Simulation summary

tetragonal Pd2PtZr [P4/mmm], neutral palladium-on-zirconium antisite defect (Pd_Zr), 32-atom supercell, referenced to the pure elements by PET-MAD-S 1.6 (machine-learned potential) → defect formation energy 2.65 eV
orthorhombic indium tantalate(100) [Cmmm], film 10.1 angstroms in thickness by HISS → calculated smallest direct gap 1.842 eV
Sn4S3SeTe4 [P3m1] by HSE12s → density of states within about 0.4 eV of the Fermi level 0.171 states/eV per atom
hexagonal NiTiSi(10-10) [P-62m], film 10.5 angstroms in thickness by r2SCAN meta-GGA → work function 3.59 eV
tetragonal zirconium monotelluride [P4/nmm], atomically thin sheet, 1 layer thick by rVV10 → work function 3.73 eV
Lu3InO6 [R-3] by r2SCAN meta-GGA → mean electron mass 0.39 m_e
tetragonal Pt2RhSc [P4/mmm], neutral vacancy on the platinum sublattice (V_Pt), 32-atom supercell, referenced to the pure elements by SOGGA11 → defect formation energy 2.30 eV
cubic AlCuNiTi(110) [F-43m], film 6.2 angstroms in thickness by PET-OMat-S (machine-learned potential) → surface energy 1.83 J/m2
monoclinic Ni3PdZr3As4 [Pm] by DFT (PBEsol) → density of states within about 0.4 eV of the Fermi level 0.391 states/eV per atom
rhombohedral BiTlLiCs(11-20) [R3m], film 7.3 angstroms in thickness by BEEF-vdW → electron affinity 2.82 eV
tetragonal In3Pt12Fe [P4/mmm], neutral iron-on-platinum antisite defect (Fe_Pt) (site 4 of 5), 32-atom supercell, referenced to the pure elements by DFT (PBEsol) → defect formation energy 0.31 eV
monoclinic ZrCu2STe2 [C2/m] by r2SCAN meta-GGA → energy of formation -0.77 eV/atom
trigonal nickel selenide [P-3m1], atomically thin sheet, thickness of 2 layers by rVV10 → density of states within about 0.2 eV of the Fermi level 0.965 states/eV per atom
trigonal Al2CuRu3(11-20) [P-3m1], film 6.3 angstroms in thickness by HSE06 hybrid DFT → work function 4.76 eV
scheelite-type SrMoO4 [I41/a], Rh substituting for Mo, 25% Rh by HSE06 hybrid DFT → calculated widest gap near the Fermi level 1.692 eV, calculated gap between filled and empty levels 1.692 eV, net spin moment of the cell 1 μB, largest spin moment on one atom 0.400 μB
Mo2VCsO8, slab model of the (10-10) surface, ~15 Å thick by DFT (PBEsol) → net moment 0.16 μB/atom
NaLi7 [Im-3m] by PET-OMat-S (machine-learned potential) → volume 22.1 Å³/atom
monoclinic PdPtTi2Ge2 [Pm], neutral vacancy on the germanium sublattice (V_Ge) (site 7 of 8), 48-atom supercell, referenced to the pure elements by r2SCAN meta-GGA → defect formation energy 4.07 eV
rhombohedral calcium uranate by r2SCAN meta-GGA → lattice constant a 3.874 Å, lattice constant c 17.62 Å, density 7.443 g/cm³, mean distance to the nearest neighbour 2.151 Å, mean distance from Ca to its 8 nearest neighbours 2.432 Å; vs lab value: a = 3.878, c = 17.564 Å, density = 7.45 g/cm³
monoclinic NiHf2P(010) [P21/m], film 5.3 angstroms in thickness by MS0 → work function 3.56 eV
orthorhombic AlGaP2 [Pmm2], neutral vacancy on the gallium sublattice (V_Ga) (site 2 of 2), 48-atom supercell, referenced to the pure elements by DFT-LDA (remark: doubtful: it includes the strain energy of another functional's geometry) → defect formation energy 4.81 eV
HfNbInC [P-3m1] by SevenNet-0 (machine-learned potential) → bulk modulus 134 GPa
trigonal Al2ScSi2(0001) [P-3m1], film 6.2 angstroms in thickness by SevenNet-l3i5 (machine-learned potential) → surface energy 0.87 J/m2
orthorhombic rubidium hydrosulfide(100) [Cmcm], film 4.9 angstroms in thickness by HSE06 hybrid DFT → distance between the film's outermost nuclei 4.209 Å, shortest distance between two atoms 1.337 Å
tetragonal In4GeS3(100) [I4/mmm], film 11.2 angstroms in thickness by r2SCAN meta-GGA → density of states within about 0.2 eV of the Fermi level 0.216 states/eV per atom
VIr2Zn [P4/mmm] by r2SCAN meta-GGA → density of states within about 0.2 eV of the Fermi level 0.721 states/eV per atom, mean Fermi velocity 5.060 10⁵ m/s
hexagonal Ti5Ge3N [P63/mcm], carbon at the nitrogen position (C_N), site fraction 1/4 by r2SCAN meta-GGA → density of states within about 0.4 eV of the Fermi level 0.547 states/eV per atom
La5Ag4Sn [P4/mmm] by DFT (PBEsol) → volume 26.9 Å³/atom
monoclinic Zr3SSe5 [Cm] by r²SCAN+D3(BJ) → volume 25.1 Å³/atom
triclinic ReWTe4 [P-1], atomically thin sheet, thickness of 2 layers by r²SCAN+D3(BJ) → calculated band gap 0.00 eV
orthorhombic Bi2Fr9Sb [Immm] by OFR2 → density of states within about 0.4 eV of the Fermi level 0.671 states/eV per atom
ZrTiAs2 [P-3m1], (11-20) surface, 7.4 Å film by HSE06 hybrid DFT → calculated band gap 0.00 eV